Task: estimate the DFT-LDA result for Ba2AlBiO6 (Fm-3m) (remark: doubtful: the gap is so narrow that the bands may be crossed or inverted).
Answer: calculated minimum direct band gap 0.105 eV

Q: What does HISS give for Al2Se3 (Cc) (+2% biaxial strain in the (001) plane)?
A: The calculated minimum direct band gap is 3.441 eV, the strain-induced change in total energy is 3.595 meV atom⁻¹ and the average of the two in-plane principal stresses (tension taken as positive) is 1.082 GPa.
Experimentally, unstrained Al2Se3 (Cc) has a band gap of 3.1 eV.

Task: estimate the HISS result for ordered CdS0.75Te0.25 (No. 38).
Answer: calculated minimum direct band gap 1.505 eV

Q: What does DFT (PBEsol) give for ordered BaS0.5Se0.5 (No. 166) (-0.8% uniaxial strain along [0001])?
A: The calculated minimum direct band gap is 2.031 eV.

Q: What does HSE06 hybrid DFT give for CdNa2GeSe4 (No. 121)?
A: The calculated minimum direct band gap is 2.373 eV.

Task: estimate the vdW-DF-cx result for BeHg3S2Se2 (Fmm2) (+1% biaxial strain in the (001) plane).
Answer: calculated minimum direct band gap 0.178 eV

Task: estimate the DFT-LDA result for CdHgZn2S4 (P-42m) (+1.8% shear strain between [110] and [001]).
Answer: calculated minimum direct band gap 0.722 eV

Q: What does HISS give for ordered Mg0.8Zn0.2Se (No. 160) (+3% uniaxial strain along [1-100], other dimensions held)?
A: The calculated minimum direct band gap is 3.215 eV.

Q: What does SCAN give for AlSbO4 (P21)?
A: The calculated minimum direct band gap is 3.653 eV.

Task: estimate the DFT-LDA result for AlAuTe2 (No. 122).
Answer: calculated minimum direct band gap 0.289 eV

Q: What does M06-HF give for CdSiN2 (No. 122) (at 4 GPa)?
A: The calculated minimum direct band gap is 10.44 eV.

Q: What does HSE06 hybrid DFT give for Ba2CN2Cl2 (No. 12)?
A: The calculated minimum direct band gap is 5.398 eV.

Task: estimate the HSE06 hybrid DFT result for Mg2SrH6 (No. 123).
Answer: calculated minimum direct band gap 3.774 eV

Task: estimate the HSEsol+SOC result for Ga7InSe6S2 (No. 156).
Answer: calculated minimum direct band gap 1.657 eV

Q: What does HISS give for CrRb3O3F3 (No. 146)?
A: The calculated minimum direct band gap is 4.956 eV, the G_VRH is 11.91 GPa, the isotropic Young's modulus in the Voigt–Reuss–Hill (VRH) scheme is 31.71 GPa, the c11 is 49.10 GPa, the c12 is 26.41 GPa and the c13 is 21.98 GPa.

Task: estimate the GW (G0W0@r²SCAN) result for In2Al3GaAs4P2 (Cm).
Answer: calculated minimum direct band gap 1.555 eV